{"formula": "LiAg2", "sg": "P-3m1", "xc": "optB88-vdW", "remark": "without LO-TO splitting", "highest zone-center phonon frequency [cm⁻¹]": 355}
{"formula": "MoWTe4", "sg": "P-6m2, #187", "xc": "HSE06@PBE", "theoretical smallest direct gap [eV]": 1.464}
{"formula": "MoO3", "case": "sheet, in-plane εxx = εyy = -0.75%", "xc": "HSE06 hybrid DFT", "theoretical smallest direct gap [eV]": 3.733}
{"formula": "HfNb2N3", "sg": "P4/mmm, #123", "case": "pressure: 3 GPa", "xc": "r2SCAN meta-GGA", "change in volume [%]": -0.960}
{"formula": "HfW3C2", "sg": "P6_3/mmc, #194", "case": "-1% (0001) biaxial strain", "xc": "PET-OMAD-S (machine-learned potential)", "volume [Å³ per atom]": 13.0}
{"formula": "MgSiO3", "sg": "R32, #155", "xc": "MACE-MPA-0+D3(BJ) (machine-learned potential)", "volume [Å³ per atom]": 8.7, "measured": "MgSiO3 (Pbca): volume = 10.39 Å³/atom (diffraction)"}
{"formula": "BaSrHfZrO6", "sg": "Pmmm, #47", "case": "uniaxial strain ∥ [001]: +1%, transverse dimensions constant", "xc": "DFT-LDA", "remark": "doubtful", "hole mass (harmonic mean over directions) [m_e]": 1.206}
{"formula": "zinc-blende HgSe", "case": "(001) biaxial strain, ε∥ = +2.4%, ε⊥ = 0", "xc": "PET-OMat-S (machine-learned potential)", "remark": "without LO-TO splitting", "highest zone-center phonon frequency [cm⁻¹]": 101, "measured": "unstrained HgSe (F-43m): highest zone-centre phonon = 133 cm⁻¹ (90 K, Raman scattering)"}
{"formula": "SrCaMn2O6", "sg": "Fm-3m, #225", "case": "at the lattice parameters of SrCaTi2O6", "xc": "DFT (PBEsol)", "largest spin moment on one atom [μB]": 2.689}
{"formula": "Hg3Mg3SeTe5", "sg": "P3m1", "xc": "HSE06 hybrid DFT", "theoretical band gap [eV]": 0.96}
{"formula": "Cu3Au-type TaIr3", "xc": "vdW-DF-C09", "remark": "without LO-TO splitting", "highest zone-center phonon frequency [cm⁻¹]": 182}
{"formula": "Hf3Nb2C5", "sg": "R-3m, #166", "xc": "MACE-MPA-0 (machine-learned potential)", "shear modulus (Hill average) [GPa]": 192.4, "Young's modulus (Hill average) [GPa]": 474.1, "elastic constant C11 [GPa]": 541.2, "elastic constant C12 [GPa]": 159.9, "elastic constant C13 [GPa]": 179.4, "elastic constant C33 [GPa]": 533.8}
{"formula": "Na2CoSiO4", "sg": "C2/m, #12", "xc": "DFT (PBE)", "remark": "doubtful: the gap is so narrow that the bands may be inverted", "hole mass (harmonic mean over directions) [m_e]": 4.044}
{"formula": "Ni2ZnCu", "sg": "Fm-3m, #225", "xc": "r2SCAN meta-GGA", "mean Fermi velocity [10⁵ m/s]": 6.453}
{"formula": "Pd", "sg": "Fm-3m", "xc": "r2SCAN meta-GGA", "remark": "doubtful", "density of states within about 0.4 eV of the Fermi level [states/eV per atom]": 1.575}
{"formula": "AuGaGeSe4", "sg": "I-4", "xc": "DFT (PBE)", "volume [Å³ per atom]": 25.9}
{"formula": "3C-SiC", "sg": "F-43m, #216", "case": "[001]–[110] shear strain: +3.6%", "xc": "DFT (PBEsol)", "theoretical smallest direct gap [eV]": 4.175, "measured": "unstrained SiC (3C, F-43m): smallest direct gap = 6.0 eV (298 K)"}
{"formula": "YAlO3", "sg": "Imma, #74", "xc": "PBEsol+D3(BJ)-ATM", "remark": "without LO-TO splitting", "highest zone-center phonon frequency [cm⁻¹]": 776}
{"formula": "Ta3W4Ag", "sg": "Pm, #6", "case": "pressure: 15 GPa", "xc": "MS2", "density of states within about 0.2 eV of the Fermi level [states/eV per atom]": 0.669}
{"formula": "Pr2TiAlO6", "sg": "R-3", "xc": "LAK", "remark": "doubtful: it includes the strain energy of another functional's geometry", "formation energy [eV per atom]": -3.64}
{"formula": "PbRu3O8", "sg": "C2/m, #12", "xc": "DFT (PBE)", "volume [Å³ per atom]": 11.9}
{"formula": "Sn2GeSi", "sg": "R3m, #160", "xc": "revTPSS", "remark": "doubtful: so small a gap may close between the k-points", "theoretical band gap [eV]": 0.02}
{"formula": "α-Sn", "sg": "Fd-3m, #227", "xc": "GFN1-xTB (tight binding)", "remark": "without LO-TO splitting", "highest zone-center phonon frequency [cm⁻¹]": 214, "measured": "Sn (alpha-Sn, diamond structure, Fd-3m): highest zone-centre phonon = 197 cm⁻¹ (film, Raman spectroscopy)"}
{"formula": "HfZrTi2W8", "sg": "P3m1", "xc": "r2SCAN+rVV10", "density of states within about 0.4 eV of the Fermi level [states/eV per atom]": 0.510}
{"formula": "PbMg2SeTe2", "sg": "Imm2, #44", "case": "under uniaxial strain of -1% in the [010] direction", "xc": "SCAN", "volume [Å³ per atom]": 35.0}
{"formula": "SnGe2SiO8", "sg": "Pmmm, #47", "xc": "SevenNet-l3i5 (machine-learned potential)", "volume [Å³ per atom]": 10.0}
{"formula": "Li2PtOsO6", "sg": "R-3, #148", "xc": "DFT-LDA", "remark": "doubtful: it includes the strain energy of another functional's geometry", "formation energy [eV per atom]": -1.50}
{"formula": "Ge2Si3", "sg": "R-3m", "case": "+3% biaxial strain in the (11-20) plane", "xc": "Tersoff (force field)", "volume [Å³ per atom]": 21.9}
{"formula": "PdAu2Ag2Sb", "sg": "P-4m2, #115", "case": "[110]–[001] shear strain: +4.5%", "xc": "SCAN", "density of states within about 0.2 eV of the Fermi level [states/eV per atom]": 0.398}
{"formula": "rock-salt SnTe", "xc": "PET-OMAD-S (machine-learned potential)", "bulk modulus [GPa]": 43, "measured": "bulk modulus = 45.7 GPa (cubic, single crystal, 80 K, from single-crystal elastic constants)"}
{"formula": "Tl5InBi6", "sg": "I4/mmm, #139", "xc": "DFT (PBEsol)", "lattice constant a [Å]": 5.915, "lattice constant c [Å]": 20.28, "density [g/cm³]": 11.19, "mean distance to the nearest neighbour [Å]": 3.357}
{"formula": "Zn3HgSeTe3", "sg": "R3m, #160", "xc": "PET-OMat-S (machine-learned potential)", "elastic constant C44 [GPa]": 16.66}